Calculated properties

Al1 Cu1 S2 (space group P6_3/mmc, hexagonal), +2.4% uniaxial strain along [11-20]
functional: r²SCANh
calculated band gap: 2.37 eV
experiment: unstrained Al1 Cu1 S2 (chalcopyrite, I-42d): band gap 3.49 eV (direct)

Au1 P1 Sr2 (space group Fm-3m, cubic)
functional: hybrid DFT (HSE06)
calculated band gap: 0.96 eV

As1 Pt1 Zn1 (space group F-43m, cubic), on the lattice of MgPtAs
functional: HSE03+SOC
calculated band gap: 0.00 eV

Al6 As7 B1 (space group R3m, rhombohedral)
functional: TPSS
calculated band gap: 0.48 eV

Ca1 N1 Nb1 O2 (space group I4cm, tetragonal), on the lattice of SrNbNO2
functional: optB88-vdW
calculated band gap: 1.38 eV
experiment: unstrained Ca1 N1 Nb1 O2 (alloy, Pnma): band gap 2.0 eV

In2Ga4PAs5 (space group Pmm2), -3.6% uniaxial strain along [001], other dimensions held
functional: GW (G0W0 from r²SCAN)
calculated band gap: 1.33 eV

Pb (space group Fm-3m)
functional: HSE12s
calculated band gap: 0.00 eV
experiment: band gap 0 eV (a metal, no gap)

Nb1 Ti1 Zn2 (space group P4/mmm, tetragonal)
functional: DFT (LDA)
calculated band gap: 0.00 eV